Simulation summary

With DFT-PBE, we obtain for Ag₂Na₃F₅ (R3̄m) a calculated min. direct gap of 1.833 eV.
Calculations on ordered CdSn₀.₅Ge₀.₅O₃ (R3) (+2.4% biaxial strain in the (0001) plane, other dimensions held) with DFT-PBE yield a calculated min. direct gap of 0.867 eV.
Calculations on PtBrCl (Cc) (+1.5% biaxial strain in the (010) plane, other dimensions held) with HSE06@PBE yield a calculated min. direct gap of 2.544 eV.
Calculations on Si₂CO₆ (C2) with GLLB-SC yield a calculated min. direct gap of 10.49 eV.
Calculations on Mg₄Cd₃S₄Se₃ (R3m) (-1.2% biaxial strain in the (11-20) plane) with DFT (LDA) yield a calculated min. direct gap of 1.241 eV.
With WC, we obtain for LuCl₃ (P6₃/m) (on the lattice of LaCl3) a calculated min. direct gap of 4.475 eV.
With DFT-r2SCAN, we obtain for ZnSiO₃ (Ibam) (started as Ibam) a calculated min. direct gap of 4.180 eV.
Calculations on a 2D form of GaSe with DFT (LDA) yield a calculated min. direct gap of 1.916 eV.
Calculations on marcasite-type OsP₂ (-1% uniaxial strain along [100]) with GW (G0W0@PBE) yield a calculated min. direct gap of 1.090 eV.
With HSE03, we obtain for ordered Ge₀.₅Si₀.₅O₂ (C2) a calculated min. direct gap of 5.940 eV.
Calculations on TaAlO₄ (Pbcn) (-0.5% biaxial strain in the (001) plane) with DFT (LDA) yield a calculated min. direct gap of 3.223 eV.
Calculations on ScTaO4 (Pnc2) (+1.6% uniaxial strain along [001]) with HSE06+D3(BJ) yield a calculated min. direct gap of 5.201 eV.
Calculations on TiPbSr₂O₆ (I4/m) with RPBE yield a calculated min. direct gap of 1.867 eV.
With HSE06@PBE, we obtain for I₂O₅ (P2₁/c) (-3% biaxial strain in the (010) plane) a calculated min. direct gap of 4.063 eV.
With DFT-PBEsol, we obtain for ZrGeO₄ (Cmmm) a calculated min. direct gap of 1.345 eV.
With optB88-vdW, we obtain for GeSi11 (R3) a calculated min. direct gap of 1.059 eV.
With DFT-PBE, we obtain for a 2D form of BePO₃ a calculated min. direct gap of 3.739 eV.
With GW (G0W0@PBE), we obtain for Li4Cl3Br (C2/m) a calculated min. direct gap of 8.119 eV.
With HSE06@PBE, we obtain for vaterite CaCO₃ (Ama2 model) (at 10 GPa) a calculated min. direct gap of 7.122 eV.
Calculations on In₂GeSiO₇ (Cm) (+2.4% biaxial strain in the (001) plane, other dimensions held) with DFT-PBEsol yield a calculated min. direct gap of 2.015 eV.
Calculations on ordered Sc₀.₈₇₅Ga₀.₁₂₅N (C2/m) with DFT-PBEsol (remark: doubtful: the gap is so narrow that the bands may be crossed or inverted) yield a calculated min. direct gap of 0.980 eV.
Calculations on AlScLa₂O₆ (P4/mmm) (at 8 GPa) with B3LYP yield a calculated min. direct gap of 4.865 eV.
Calculations on ordered Mg₀.₅Zn₀.₅O (P3m1) (at 15 GPa) with HSE06+D3(BJ)-ATM yield a calculated min. direct gap of 3.758 eV. In experiments on Mg0.5Zn0.5O (alloy, P63mc), the band gap is 4.5 eV (film).
Calculations on a 2D form of ordered MoS₀.₅Se₁.₅ (+1.5% uniaxial strain along a shortest lattice vector) with vdW-DF-cx yield a calculated min. direct gap of 1.556 eV.